Simulation summary

| Compound | Space group | Case | Theory | Calculated smallest direct gap [eV] | measured |
|---|---|---|---|---|---|
| NaBiS<sub>2</sub> (11-20) | R-3m | 16.3 Å thick layer | PBE | 1.615 | NaBiS2 (alloy, Fm-3m): band gap 1.4 eV (nanostructure, optical absorption) |
| CsAsF<sub>6</sub> (11-20) | R-3 | 11.1 Å thick layer | r2SCAN | 6.553 | - |
| SrCl2 | Pnnm | (010) surface, 6.6 Å film | PBE | 5.176 | bulk SrCl2 (Fm-3m): band gap 7.5 eV |
| AlTaO<sub>4</sub> (001) | C2/m | 12.4 Å thick layer | PBE0@PBE | 6.577 | - |
| Na<sub>2</sub>TaNbO<sub>6</sub> | R-3 | - | HSE06@PBE | 4.110 | - |
| InGa<sub>3</sub>AlP<sub>5</sub> (11-20) | R3m | 3.9 Å thick layer | HSE06 | 2.837 | - |
| Mg2SnSiN4 | I-4 | - | HSE06@PBE | 3.513 | - |
| Ba<sub>2</sub>YTaO<sub>6</sub> (110) | Fm-3m | 6.0 Å thick layer | PBE0@PBE | 4.345 | bulk Ba2YTaO6 (Fm-3m): band gap 4.6 eV (powder, diffuse reflectance) |